| Crystal | Symmetry | System | Theory | Remark | Calculated smallest direct gap [eV] | experiment |
|---|---|---|---|---|---|---|
| monoclinic ZrHf<sub>2</sub>S<sub>2</sub>Se<sub>4</sub> | C2 | - | HSE06 | - | 1.967 | - |
| tetragonal KNaZn<sub>2</sub>P<sub>2</sub> | P4mm | - | B3PW91 | - | 1.934 | - |
| monoclinic K<sub>2</sub>GaBiO<sub>4</sub> | P2/m | - | vdW-DF3-opt2 | - | 2.244 | - |
| Sr4CdO5 | I4/mmm | - | HSE06 | - | 3.341 | - |
| tetragonal Li<sub>2</sub>RaGeSe<sub>4</sub> | I-42m | - | HSE06 | - | 2.454 | - |
| monoclinic BiSI | C2/m | - | LDA | - | 1.416 | BiSI (Pnma): smallest direct gap = 1.63 eV (room-temperature photoluminescence peak) |
| Rb2PbCd2Te4 | C2/m | - | HSE06 | - | 2.065 | - |
| ThOsH6 | R-3m | +3% biaxial strain in the (10-10) plane, other dimensions held | LDA+SOC | - | 2.245 | - |
| rhombohedral In<sub>3</sub>Al<sub>2</sub>AsSb<sub>4</sub> | R3m | at 1 GPa | r2SCAN | doubtful: the gap is so narrow that the bands may be crossed or inverted | 0.053 | - |
| Cs2HfBr5I | I4mm | -2% uniaxial strain along [110] | PBEsol | - | 2.618 | - |
| rhombohedral In<sub>3</sub>GaAl<sub>3</sub>Sb<sub>7</sub> | R3m | - | HSE06 | - | 0.602 | - |
| h-BN | - | +1.2% uniaxial strain along [1-100] | GW (G0W0@HSE06) | - | 6.831 | BN (hexagonal layered, P63/mmc): smallest direct gap = 6.36 eV (film, 300 K, photocurrent excitation spectroscopy) |